cubic PtCu₂Ti (F4̄3m) by SevenNet-0 (machine-learned potential) => V/N 13.9 Å³ per atom
orthorhombic CdZnSSe (Pmm2) by PET-MAD-S 1.6 (machine-learned potential) => V/N 23.9 Å³ per atom
LaYRh6Al4 (P6/mmm) by DFT-r2SCAN => calculated band-gap energy 0.00 eV
RuRhCo2 (P2/m) by DFT-PBEsol => density of states within about 0.2 eV of the Fermi energy 1.628 states/eV per atom, electron spin polarization in an energy window around EF -25.96 %, maximum atom-resolved spin moment 1.703 μB
InGaSTe₂, atomically thin sheet, in the unit cell of InSbSTe₂ by PET-OMAD-S (machine-learned potential) (remark: without LO-TO splitting) => ω_max(Γ) 210 cm-1
1T-niobium diselenide (P3̄m1) by TPSS (remark: doubtful: it includes the strain energy of another functional's geometry) => formation enthalpy -0.82 eV per atom
RuNi3Si8 (P4/mmm) by DFT-PBEsol => density of states within about 0.4 eV of the Fermi energy 0.258 states/eV per atom
rhombohedral ScGa₂AlO₆ (R3) by DFT-PBE (remark: doubtful) => hole effective mass (harmonic mean over directions) 2.086 mₑ
rutile tin dioxide, -3% [001] uniaxial strain by DFT-PBEsol => lowest zone-center optical phonon frequency (negative if imaginary) 95.71 cm-1
ScYN2 (I41/amd) by MACE-MPA-0 (machine-learned potential) => bulk modulus B0 187 GPa
TiSiC2 (P3m1) by DFT-PBE => hole effective mass (harmonic mean over directions) 0.689 mₑ, isotropic shear modulus μ (Hill approximation) 82.13 GPa, Young's modulus (Voigt–Reuss–Hill average) 214.1 GPa, elastic stiffness coefficient c11 334.4 GPa, elastic stiffness coefficient c12 103.3 GPa
monoclinic ordered Ga₀.₇₅Al₀.₂₅As (Pm) by DFT-PBE => calculated minimum direct energy gap 0.442 eV; vs experiment: Ga0.75Al0.25As (alloy, F-43m): band gap 1.81 eV (film, 300 K, direct, reflectivity)
monoclinic ordered CoGe₀.₁₂₅Si₀.₈₇₅ (Cm) by DFT-PBEsol => ⟨d⟩ from the Co site to its 10 NNs 2.485 Å
indium phosphide, (001)-plane biaxial strain: -1.2% by DFT-PBEsol => V/N 25.1 Å³ per atom; vs experiment: unstrained InP (F-43m): volume 25.03 Å³/atom (diffraction)
Ga6InAlN8 (P-42m), +1% biaxial strain in the (001) plane by DFT-PBEsol => V/N 11.8 Å³ per atom
gallium selenide, atomically thin sheet, uniaxial strain εxx = +1%, x ∥ shortest lattice vector by DFT-PBE => VBM depth below vacuum 5.79 eV
monoclinic Ag₂GaAlO₄ (C2/m), external pressure of 5 GPa by HSE06@PBE => calculated band-gap energy 1.78 eV
orthorhombic W₂O₃Te₃ (Cmm2) by PET-MAD-S 1.6 (machine-learned potential) (remark: doubtful: it relaxed to a cell whose proportions differ from the given one's by over 8%; without LO-TO splitting) => ω_max(Γ) 1001 cm-1
InGaPAs (I212121) by DFT-PBE => average electron effective mass 0.02 mₑ
ScF3 (P-3m1), at 12 GPa by DFT-PBEsol => static relative permittivity 12.9
rhombohedral Ti₂Pt₂GeSi (R3m), (112̄0)-plane biaxial strain: +2% by PBE0 => calculated band-gap energy 2.14 eV
rhombohedral ordered NiGe₀.₂₅Si₀.₇₅ (R3), (0001)-plane biaxial strain: -3% by MACE-MPA-0 (machine-learned potential) => energy difference ΔE with respect to the unstrained lattice 16.31 meV per atom, average in-plane stress (σxx + σyy)/2 (tensile > 0) -7.604 GPa
rhombohedral YScInAlO₆ (R3), +1.5% [11̄00] uniaxial strain by SevenNet-0 (machine-learned potential) => V/N 12.2 Å³ per atom
rhombohedral Li₂ZrTeO₆ (R3) by revTPSS => formation enthalpy -2.15 eV per atom
D019 Ti3In (P63/mmc) by DFT-r2SCAN (remark: doubtful) => density of states within about 0.2 eV of the Fermi energy 0.744 states/eV per atom
trigonal ScCu₂InO₄ (P3̄m1), (0001)-plane biaxial strain: -3% by DFT-PBE => lattice parameter a 3.203 Å, unit-cell parameter c 11.78 Å, crystallographic density Dx 5.565 g/cm^3, average nearest-neighbor distance ⟨dNN⟩ 1.924 Å, minimum first-shell distance around Cu 1.844 Å, distance from copper to the furthest atom in its first coordination sphere 1.861 Å
tetragonal ordered Ta₀.₅Nb₀.₅Co₃ (P4/mmm), +2.25% [110]/[001] shear strain by DFT-PBE => average nearest-neighbor distance ⟨dNN⟩ 2.546 Å, minimum first-shell distance around Co 2.545 Å, distance from cobalt to the furthest atom in its first coordination sphere 2.590 Å
trigonal Cd₅HgS₃Te₃ (P3m1) by DFT-r2SCAN => formation enthalpy -0.54 eV per atom
orthorhombic Cu₃VSe₂S₂ (Cmm2), +2.4% biaxial strain in (010), no Poisson relaxation by DFT-r2SCAN => hole effective mass (harmonic mean over directions) 0.679 mₑ, energy difference ΔE with respect to the unstrained lattice 6.661 meV per atom, average in-plane stress (σxx + σyy)/2 (tensile > 0) 2.228 GPa
GaBCO, atomically thin sheet by DFT-PBE => lowest zone-center optical phonon frequency (negative if imaginary) 117.6 cm-1
3R-molybdenum disulphide (R3m) by PBE+D3(BJ) => calculated band-gap energy 0.77 eV
tetragonal ordered Cd₀.₅Hg₀.₅S (P4̄m2), (001)-plane biaxial strain: -0.75% by DFT-HSE06 => calculated band-gap energy 0.92 eV